Calculations on the Cs-Na-Tl-Bi compound CsNaTlBi in R3m with PBEsol (remark: doubtful: the gap is so narrow that the bands may be inverted) yield a mean electron mass of 0.28 electron masses.
With r2SCAN, we obtain for the In₂Al₃P₃Sb₂(112̄0) surface in R3m (film 8.3 angstroms in thickness) a calculated smallest direct gap of 1.497 eV.
Calculations on the Mo-Ru-Al compound MoRu₆Al₅ in Immm with PET-OMAD-S (machine-learned potential) yield a bulk modulus of 217 GPa.
With r2SCAN, we obtain for a neutral gold vacancy in Ba-Pd-Au compound Ba₅Pd₂Au in Fmmm (simulation box of 32 atoms) a mean outward shift of the defect site's first shell of neighbours of 0.090 Å and a largest shift of a host atom of 0.210 Å.
Calculations on arsenic-site silicon (next to 3 Au and 6 Ca) in CaAuAs (calcium gold arsenide) in P31m (1 out of 9) with LDA (remark: doubtful: it includes the strain energy of another functional's geometry) yield a substitution energy of 0.79 eV.
With LDA, we obtain for the Co-Cu-Al compound CoCuAl₂ in Cmme a density of states within about 0.4 eV of the Fermi level of 0.162 states/eV per atom.
With DD-RSH-CAM, we obtain for niobium-site vanadium in ilmenite-type lithium metaniobate (1 out of 8) a calculated widest gap near the Fermi level of 6.348 eV and a calculated gap between filled and empty levels of 6.348 eV. Measurements on undoped LiNbO3 (phase not stated) find a band gap of 4.19 eV (6 K, indirect, optical absorption).
Calculations on nickel-site aluminum in Mn-Ni compound Mn₃Ni in Fmmm (1 out of 8) with r2SCAN (remark: doubtful) yield a density of states within about 0.4 eV of the Fermi level of 0.624 states/eV per atom, a spin polarisation near the Fermi level of -29.91 %, a net spin moment of the cell of 62.29 μB and a largest spin moment on one atom of 3.781 μB.
With r2SCAN, we obtain for LiLaGe2 in Pnma a density of states within about 0.4 eV of the Fermi level of 0.256 states/eV per atom.
Calculations on a neutral hafnium vacancy in HfSnTe₄ (hafnium tin telluride) in Cmc2₁ (simulation box of 36 atoms) with LDA yield a calculated gap between filled and empty levels of 0.000 eV.
Calculations on aluminum-site cadmium (site 1 of 3) in Ru-Cu-Al compound RuCu₄Al₁₀ in I4/mmm (1 out of 20) with HSE06 yield a density of states within about 0.4 eV of the Fermi level of 0.310 states/eV per atom.
Calculations on a neutral strontium vacancy in Sr₆Ga₅N (strontium gallium nitride) in R3̄c (24-atom simulation cell, with respect to the elemental phases) with r2SCAN yield a defect formation energy of 1.73 eV.
With LDA, we obtain for the (10-10) surface of Al2O3 in P63/mmc (5.2 Å film) an electron affinity of 3.68 eV. Experimentally, Al2O3 (amorphous) has an electron affinity of 3 eV.
With PBEsol, we obtain for silver-site palladium in Ca-Ag-Al compound Ca₃Ag₂Al₇ in R3̄m (1 out of 8) a density of states within about 0.4 eV of the Fermi level of 0.403 states/eV per atom.
Calculations on the (100) surface of Co-Pt-Pd-Ni compound CoPtPdNi in I4̄m2 (film 5.6 angstroms in thickness) with PBEsol+SOC yield a density of states within about 0.2 eV of the Fermi level of 1.497 states/eV per atom, a largest spin moment on one atom of 2.050 μB and a largest orbital moment on one atom, in size of 0.176 μB.
With HSE06, we obtain for Ga₂Se₂Te in I4₁md a volume of 29.4 Å³ per atom. Experiment gives Ga2Se2Te (I41md) a volume of 28.26 Å³/atom (diffraction).